Computed values

SnGeSSe (space group Pm, #6); rev-vdW-DF2; cell parameter a 8.837 Å; cell parameter along the b axis 3.943 Å; c-axis lattice parameter 11.11 Å; volumetric mass density 5.186 g cm⁻³; avg. NN distance rNN 2.581 Å; lattice angle β of the conventional cell 90.11 °
ordered Hf0.25Ti0.75O2 (space group Cm, #8), (010) in-plane biaxial strain of -1.2%; DFT-PBEsol; cell parameter a 12.28 Å; cell parameter along the b axis 3.834 Å; c-axis lattice parameter 6.554 Å; volumetric mass density 5.068 g cm⁻³; avg. NN distance rNN 1.871 Å; min. Hf–1NN distance 1.974 Å
ZrTe2 (space group P-3m1, #164), (0001) in-plane biaxial strain of +2.25%; PBE+D3(BJ); cell parameter a 3.963 Å; c-axis lattice parameter 6.472 Å; volumetric mass density 6.536 g cm⁻³; avg. NN distance rNN 2.901 Å; min. Te–1NN distance 2.901 Å; longest center-to-vertex distance in the Te coordination polyhedron 2.901 Å; vs measured: unstrained ZrTe2 (P-3m1): density = 6.38 g/cm³; unstrained ZrTe2 (hexagonal, P-3m1): a = 3.952, c = 6.66 Å
InGa2Bi3 (space group P3m1, #156); DFT-PBE; cell parameter a 4.644 Å; c-axis lattice parameter 11.45 Å; volumetric mass density 6.839 g cm⁻³; avg. NN distance rNN 2.818 Å; min. Bi–1NN distance 2.788 Å; longest center-to-vertex distance in the Bi coordination polyhedron 2.954 Å
In6SbBi5 (space group Pmm2, #25), (001) in-plane biaxial strain of +1%; DFT-PBE; cell parameter a 5.027 Å; cell parameter along the b axis 15.08 Å; c-axis lattice parameter 4.921 Å; volumetric mass density 8.262 g cm⁻³; avg. NN distance rNN 3.136 Å; min. In–1NN distance 3.082 Å
InGaAsSb (space group Pmm2, #25); DFT-PBE; cell parameter a 4.369 Å; cell parameter along the b axis 4.384 Å; c-axis lattice parameter 12.45 Å; volumetric mass density 5.309 g cm⁻³; avg. NN distance rNN 2.657 Å
HfZr3Si2Ge2 (space group Pm, #6); DFT-PBE; cell parameter a 5.355 Å; cell parameter along the b axis 3.865 Å; c-axis lattice parameter 7.035 Å; volumetric mass density 7.453 g cm⁻³; avg. NN distance rNN 2.656 Å; lattice angle β of the conventional cell 90.09 °
Ge5Si9 (space group R3m, #160), (0001) in-plane biaxial strain of -3%; DFT-PBEsol; cell parameter a 3.778 Å; c-axis lattice parameter 67.68 Å; volumetric mass density 3.667 g cm⁻³; avg. NN distance rNN 2.340 Å; min. Ge–1NN distance 2.344 Å; longest center-to-vertex distance in the Ge coordination polyhedron 2.393 Å
Na2KS3 (space group Amm2, #38), uniaxial strain ε = +0.75% along [100]; DFT-PBE; cell parameter a 5.685 Å; cell parameter along the b axis 13.68 Å; c-axis lattice parameter 8.002 Å; volumetric mass density 1.934 g cm⁻³; avg. NN distance rNN 2.563 Å; min. S–1NN distance 2.139 Å
Cs2MnS2 (space group Ibam, #72); DFT-PBEsol; cell parameter a 7.224 Å; cell parameter along the b axis 13.73 Å; c-axis lattice parameter 6.390 Å; volumetric mass density 4.033 g cm⁻³; avg. NN distance rNN 2.841 Å; min. Cs–1NN distance 3.483 Å; vs measured: a = 7.589, b = 13.781, c = 6.414 Å (diffraction, on the paper's own axes)
GaTiTaO6 (space group P42nm, #102), under 7.5 GPa pressure; DFT-PBE; cell parameter a 4.619 Å; c-axis lattice parameter 9.003 Å; volumetric mass density 6.821 g cm⁻³; avg. NN distance rNN 1.964 Å; min. Ta–1NN distance 1.983 Å; longest center-to-vertex distance in the Ta coordination polyhedron 1.989 Å
Ga3B3N5As (space group P3m1), at 1 GPa; r²SCAN+rVV10; cell parameter a 2.801 Å; c-axis lattice parameter 17.60 Å; volumetric mass density 5.366 g cm⁻³; avg. NN distance rNN 1.717 Å; min. As–1NN distance 2.438 Å; longest center-to-vertex distance in the As coordination polyhedron 2.438 Å
TiTa3Co8 (space group P-4m2, #115), (001) in-plane biaxial strain of -1%; DFT-PBEsol; cell parameter a 4.631 Å; c-axis lattice parameter 6.676 Å; volumetric mass density 12.32 g cm⁻³; avg. NN distance rNN 2.445 Å; min. Ti–1NN distance 2.718 Å; longest center-to-vertex distance in the Ti coordination polyhedron 2.833 Å
SnGe2C (space group P-6m2); DFT-PBE; cell parameter a 3.824 Å; c-axis lattice parameter 12.70 Å; volumetric mass density 5.699 g cm⁻³; avg. NN distance rNN 2.184 Å
Nb3Mo3AgAl (space group Pmm2, #25), uniaxial strain ε = -1.2% along [010]; DFT (r2SCAN); cell parameter a 5.109 Å; cell parameter along the b axis 5.050 Å; c-axis lattice parameter 5.089 Å; volumetric mass density 8.871 g cm⁻³; avg. NN distance rNN 2.557 Å; min. Mo–1NN distance 2.433 Å
NbW3S5Se3 (space group Pm, #6); PBE+D3(BJ); cell parameter a 5.600 Å; cell parameter along the b axis 3.234 Å; c-axis lattice parameter 12.30 Å; volumetric mass density 7.766 g cm⁻³; avg. NN distance rNN 2.448 Å; lattice angle β of the conventional cell 90.60 °